Calculated properties

SrScGa8 intermetallic in C2/m, #12; PET-OMat-S (machine-learned potential); B0: 55 GPa
hexagonal WC in P-6m2, #187; PET-OMat-S (machine-learned potential); B0: 377 GPa [lab value: bulk modulus = 384 GPa (WC-type (Bh), given as compressive modulus)]
ZrGeO4 in P2/c, #13; CHGNet 0.3.0 (machine-learned potential); B0: 159 GPa [lab value: ZrGeO4 (I41/a): bulk modulus = 238 GPa (high-pressure angle-dispersive powder X-ray diffraction)]
L12 Ir3Ta; PBE; B0: 325 GPa
ThPt3 intermetallic in Pm-3m, #221; LDA; B0: 214 GPa
2H-SnS2 in P-3m1, #164; PET-OMat-S+D3(BJ) (machine-learned potential); B0: 38 GPa [lab value: bulk modulus = 29 GPa (berndtite, single crystal, linear P-V fit to 5 GPa, static compression)]
Fe6PtCu in P4/mmm; PET-OMat-S (machine-learned potential); B0: 137 GPa
CuK2PCl6 in Fm-3m, #225; PBEsol; B0: 41 GPa
Hf3TiN4 in Pm-3m; SevenNet-l3i5 (machine-learned potential); B0: 272 GPa
Ti3VSi3Ge in Pm; PET-OMat-S (machine-learned potential); B0: 143 GPa
ZrNbSi2O8 in I-4m2, #119; MACE-MPA-0 (machine-learned potential); B0: 197 GPa
Ir3PdFe3 intermetallic in R3, #146; PET-OMat-S (machine-learned potential); B0: 191 GPa
SrBaGe2O6 in P4/mmm, #123; rigid-ion Morse (force field); B0: 194 GPa
cubic LaAlO3 in Pm-3m; LDA; B0: 218 GPa [lab value: LaAlO3 (R-3c): bulk modulus = 195.8 GPa (average of Carpenter et al.'s measured elastic constants)]
rock-salt GeS; PBEsol; B0: 72 GPa [lab value: GeS (alpha-SnS type, Pnma): bulk modulus = 40.7 GPa]
CuCrHfSe4 in P2/m; PET-OMat-S (machine-learned potential); B0: 54 GPa
HgCdSeTe in P3m1, #156; PET-MAD-S 1.6 (machine-learned potential); B0: 41 GPa
cubic perovskite ZrPbO3; PBEsol; B0: 170 GPa [lab value: ZrPbO3 (orthorhombic (I), Pbam): bulk modulus = 154 GPa (K0' fixed at 4, Birch-Murnaghan fit, X-ray diffraction)]
Cd2Co3Ni3C2 in P-4m2; PET-OMat-S (machine-learned potential); B0: 192 GPa
4H-C; PBEsol; B0: 452 GPa [lab value: C (diamond, Fd-3m): bulk modulus = 441.8 GPa (single crystal, 300.7 K, adiabatic)]
rubidium potassium magnesium fluoride (RbKMg2F6) in Fm-3m, #225; SevenNet-l3i5 (machine-learned potential); B0: 65 GPa
lead titanium zirconium oxide (Pb2TiZrO6) in P4/mmm, #123; PBE; B0: 164 GPa [lab value: PbZr0.5Ti0.5O3 (alloy): bulk modulus = 76 GPa (ceramic, sample possibly porous)]
tungsten nitride (WN) in P63mc, #186; LDA; B0: 335 GPa [lab value: WN (P-6m2): bulk modulus = 342 GPa (powder, hydrostatic volume compression)]
ScBN2 in P4/mmm, #123, at a pressure of 6 GPa; SevenNet-0 (machine-learned potential); B0: 200 GPa
sodium tin nitride (NaSnN) in P63mc, #186; PBEsol; B0: 58 GPa
GeSi2O6 in C2, #5; rigid-ion Morse (force field); B0: 28 GPa
Al3NP2 in I-4m2, #119; PBE; B0: 104 GPa
cobalt nickel cadmium nitride (Co3Ni3Cd2N2) in P4mm, #99; PET-OMat-S (machine-learned potential); B0: 183 GPa
LuGaAl2O6 in R3; MACE-MPA-0 (machine-learned potential); B0: 190 GPa
magnesium zinc silicide (Mg2ZnSi2) in P2/c, #13; PET-OMAD-S (machine-learned potential); B0: 59 GPa
nickel oxide (NiO) in Fm-3m, #225; PBEsol (remark: doubtful); B0: 236 GPa [lab value: bulk modulus = 199 GPa (halite, static compression)]
C40 TaSi2; PBEsol; B0: 197 GPa [lab value: bulk modulus = 192.5 GPa (295 K, resonant ultrasound spectroscopy)]